Computed values

Na₂Ni(C₅O₅)₂·6H₂O [P-1] / r2SCAN+U+rVV10 / K/G: 2.67 / longitudinal sound velocity v_L: 4.48 km/s / shear wave velocity: 2.24 km/s / mean sound velocity v_m: 2.51 km/s / Debye temperature: 349 K / glass limit of κ_lat: 1.1 W m⁻¹ K⁻¹
Heusler InPd₂Er / DFT (r2SCAN) (remark: metallic, and in good metals electrons carry most of the heat) / K/G: 3.11 / longitudinal sound velocity v_L: 3.96 km/s / shear wave velocity: 1.88 km/s / mean sound velocity v_m: 2.11 km/s / Debye temperature: 237 K / glass limit of κ_lat: 0.61 W m⁻¹ K⁻¹
tungsten manganese boride WMn₃B₄ [Pm] / DFT (r2SCAN) (remark: metallic, and in good metals electrons carry most of the heat) / K/G: 1.36 / longitudinal sound velocity v_L: 7.50 km/s / shear wave velocity: 4.57 km/s / mean sound velocity v_m: 5.05 km/s / Debye temperature: 722 K / glass limit of κ_lat: 2.1 W m⁻¹ K⁻¹
rock-salt RbCl [Fm-3m] / r2SCAN+rVV10 / K/G: 2.14 / longitudinal sound velocity v_L: 3.25 km/s / shear wave velocity: 1.74 km/s / mean sound velocity v_m: 1.95 km/s / Debye temperature: 177 K / glass limit of κ_lat: 0.35 W m⁻¹ K⁻¹ [experiment: longitudinal speed of sound = 3.068 km/s (rock salt, 300 K, Hill average of single-crystal elastic constants, resonance), transverse speed of sound = 1.66 km/s (at 298 K), Debye temperature = 165 K (calorimetric, limit T to 0 K)]
AgP₃O₉ [C222₁] / DFT (r2SCAN) / K/G: 1.98 / longitudinal sound velocity v_L: 5.27 km/s / shear wave velocity: 2.89 km/s / mean sound velocity v_m: 3.22 km/s / Debye temperature: 416 K / glass limit of κ_lat: 1.2 W m⁻¹ K⁻¹
titanium oxide Ti₁₁O₁₈ [P1] / r2SCAN+U / K/G: 2.39 / longitudinal sound velocity v_L: 7.93 km/s / shear wave velocity: 4.11 km/s / mean sound velocity v_m: 4.60 km/s / Debye temperature: 616 K / glass limit of κ_lat: 1.8 W m⁻¹ K⁻¹
Sc₃CoRu₂Sn₃ intermetallic [P-62m] / DFT (r2SCAN) (remark: metallic, and in good metals electrons carry most of the heat) / K/G: 2.44 / longitudinal sound velocity v_L: 5.09 km/s / shear wave velocity: 2.62 km/s / mean sound velocity v_m: 2.93 km/s / Debye temperature: 333 K / glass limit of κ_lat: 0.83 W m⁻¹ K⁻¹
Ca₅PtAg₄ intermetallic [P4/mmm] / DFT (r2SCAN) (remark: metallic, and in good metals electrons carry most of the heat) / K/G: 2.26 / longitudinal sound velocity v_L: 3.59 km/s / shear wave velocity: 1.89 km/s / mean sound velocity v_m: 2.12 km/s / Debye temperature: 218 K / glass limit of κ_lat: 0.49 W m⁻¹ K⁻¹
UCo2Ge2 [C2/m] / DFT (r2SCAN) (remark: metallic, and in good metals electrons carry most of the heat) / K/G: 2.26 / longitudinal sound velocity v_L: 4.38 km/s / shear wave velocity: 2.31 km/s / mean sound velocity v_m: 2.58 km/s / Debye temperature: 307 K / glass limit of κ_lat: 0.80 W m⁻¹ K⁻¹
Fe₅CoAl₆ intermetallic [P2/m] / DFT (r2SCAN) (remark: metallic, and in good metals electrons carry most of the heat) / K/G: 1.58 / longitudinal sound velocity v_L: 6.28 km/s / shear wave velocity: 3.68 km/s / mean sound velocity v_m: 4.08 km/s / Debye temperature: 525 K / glass limit of κ_lat: 1.4 W m⁻¹ K⁻¹
MgCd2Se3 [Imm2] / r2SCAN+rVV10 / K/G: 3.45 / longitudinal sound velocity v_L: 3.87 km/s / shear wave velocity: 1.77 km/s / mean sound velocity v_m: 1.99 km/s / Debye temperature: 196 K / glass limit of κ_lat: 0.45 W m⁻¹ K⁻¹
Y₅Bi intermetallic [Cmmm] / DFT (r2SCAN) (remark: metallic, and in good metals electrons carry most of the heat) / K/G: 1.95 / longitudinal sound velocity v_L: 3.59 km/s / shear wave velocity: 1.98 km/s / mean sound velocity v_m: 2.21 km/s / Debye temperature: 209 K / glass limit of κ_lat: 0.43 W m⁻¹ K⁻¹
Hf6InN [R-3] / DFT (r2SCAN) (remark: metallic, and in good metals electrons carry most of the heat) / K/G: 2.15 / longitudinal sound velocity v_L: 4.09 km/s / shear wave velocity: 2.19 km/s / mean sound velocity v_m: 2.45 km/s / Debye temperature: 270 K / glass limit of κ_lat: 0.65 W m⁻¹ K⁻¹
Li₃BP₂O₈ [P-1] / DFT (r2SCAN) / K/G: 1.93 / longitudinal sound velocity v_L: 6.73 km/s / shear wave velocity: 3.72 km/s / mean sound velocity v_m: 4.15 km/s / Debye temperature: 574 K / glass limit of κ_lat: 1.7 W m⁻¹ K⁻¹
strontium platinum zinc nitride Sr₂PtZnN [P2₁/m] / DFT (r2SCAN) (remark: metallic, and in good metals electrons carry most of the heat) / K/G: 2.54 / longitudinal sound velocity v_L: 3.61 km/s / shear wave velocity: 1.83 km/s / mean sound velocity v_m: 2.05 km/s / Debye temperature: 218 K / glass limit of κ_lat: 0.51 W m⁻¹ K⁻¹
Rb₄P₂₁I [Cmcm] / r2SCAN+rVV10 / K/G: 1.59 / longitudinal sound velocity v_L: 3.77 km/s / shear wave velocity: 2.20 km/s / mean sound velocity v_m: 2.44 km/s / Debye temperature: 241 K / glass limit of κ_lat: 0.50 W m⁻¹ K⁻¹